DFT results

Compound; Space group; System; expt.; Functional; Result
La2MgO4; Pbam; (201) surface; -; r2SCAN; E_vac − E_VBM 3.9 eV
indium tin nitride (In2SnN2); P6_3/mmc; -; -; r2SCAN; "mass per unit volume 7.16 g cm⁻³; cohesion energy 3.18 eV/atom; total DOS at the Fermi energy 0.112 per eV per atom"
cesium yttrium oxide (Cs5Y4O8); R-3m; -; -; r²SCAN+rVV10; average volume per atom 28 Å3/atom
calcium vanadium oxide (CaV2O4); P2_1/c; -; CaV2O4 (Pnma): volume = 10.54 Å³/atom (diffraction); r²SCAN+U; average volume per atom 11 Å3/atom